Computed values

When rocksalt silver fluoride (+1.5% isotropic strain within the (001) plane) is calculated with WC (remark: doubtful), the electronic DOS in a window of about ±0.2 eV centered on the Fermi energy is 0.183 states/eV per atom.

We ran GGA-PBEsol on a sheet of TiSTe and found that its electronic DOS in a window of about ±0.2 eV centered on the Fermi energy is 0.441 states/eV per atom.

We ran GGA-PBEsol on BaSnO₂S in #123 (remark: doubtful) and found that its electronic DOS in a window of about ±0.2 eV centered on the Fermi energy is 0.103 states/eV per atom.

We ran r²SCAN on NbCu in R-3m and found that its electronic DOS in a window of about ±0.2 eV centered on the Fermi energy is 0.823 states/eV per atom and its Fermi-surface average of vF is 5.670 10⁵ m/s.

We ran GFN1-xTB (tight binding) on SiC in P-6m2 and found that its electronic DOS in a window of about ±0.2 eV centered on the Fermi energy is 0.404 states/eV per atom, its Fermi-surface average of vF is 5.702 10⁵ m/s and its ΔE (vs. P3m1 phase) is 1355 meV per atom.

When Ta in Im-3m is calculated with GGA-PBEsol, the electronic DOS in a window of about ±0.2 eV centered on the Fermi energy is 1.305 states/eV per atom, the Fermi-surface average of vF is 6.126 10⁵ m/s, the G_VRH is 72.20 GPa, the elastic stiffness constant C11 is 288.2 GPa, the elastic stiffness constant C12 is 167.8 GPa and the elastic stiffness constant C44 is 81.53 GPa. As measured, it has a shear modulus of 69.2 GPa (bcc), a C11 of 267 GPa (bcc), a C12 of 154.5 GPa (bcc, 298 K) and a C44 of 82 GPa (bcc).

We ran GGA-PBE on TiTa₂C₂Si in #164 and found that its electronic DOS in a window of about ±0.2 eV centered on the Fermi energy is 0.601 states/eV per atom.

When TiTaGe₂ in #65 (under 5 GPa pressure) is calculated with GGA-PBE, the electronic DOS in a window of about ±0.2 eV centered on the Fermi energy is 0.548 states/eV per atom.

We ran GGA-PBEsol on rocksalt vanadium carbide in #225 and found that its electronic DOS in a window of about ±0.2 eV centered on the Fermi energy is 0.552 states/eV per atom, its Fermi-surface average of vF is 4.738 10⁵ m/s, its G_VRH is 222.6 GPa, its Young's modulus E in the Hill approximation is 543.3 GPa, its elastic stiffness constant C11 is 694.4 GPa and its elastic stiffness constant C12 is 138.4 GPa. In the lab, VC (Fm-3m) shows a shear modulus of 159 GPa and a Young's modulus of 430 GPa (cubic).

When GeInSbS₄ in #119 is calculated with DFT-LDA, the electronic DOS in a window of about ±0.2 eV centered on the Fermi energy is 0.111 states/eV per atom.

We ran GGA-PBE on Ga₅N₂P₂As in #160 (uniaxial [0001] strain of -1%) and found that its electronic DOS in a window of about ±0.2 eV centered on the Fermi energy is 0.065 states/eV per atom, its strain energy per atom is 1.038 meV per atom and its axial stress under uniaxial loading (tensile positive) is -1.768 GPa.

When CuNiTe₂ in #166 is calculated with vdW-DF, the electronic DOS in a window of about ±0.2 eV centered on the Fermi energy is 0.753 states/eV per atom and the Fermi-surface average of vF is 5.106 10⁵ m/s.

When K2PdCl4 in I4/mmm is calculated with GGA-PBEsol (remark: doubtful), the electronic DOS in a window of about ±0.2 eV centered on the Fermi energy is 0.189 states/eV per atom.

When AuCdPb₈ in #21 (in the unit cell of AuCdSn₈) is calculated with GGA-PBE (remark: doubtful), the electronic DOS in a window of about ±0.2 eV centered on the Fermi energy is 0.337 states/eV per atom.

When PdPt₃Si₄ in #6 (in the unit cell of PdNi₃Si₄) is calculated with revPBE, the electronic DOS in a window of about ±0.2 eV centered on the Fermi energy is 0.222 states/eV per atom.

When rocksalt boron phosphide is calculated with GGA-PBEsol, the electronic DOS in a window of about ±0.2 eV centered on the Fermi energy is 0.375 states/eV per atom, the Fermi-surface average of vF is 10.99 10⁵ m/s, the G_VRH is 47.60 GPa, the Young's modulus E in the Hill approximation is 130.6 GPa, the elastic stiffness constant C11 is 218.6 GPa and the elastic stiffness constant C12 is 145.3 GPa. As measured, BP (F-43m) has a shear modulus of 136 GPa and a Young's modulus of 362 GPa (polycrystal, nanoindentation).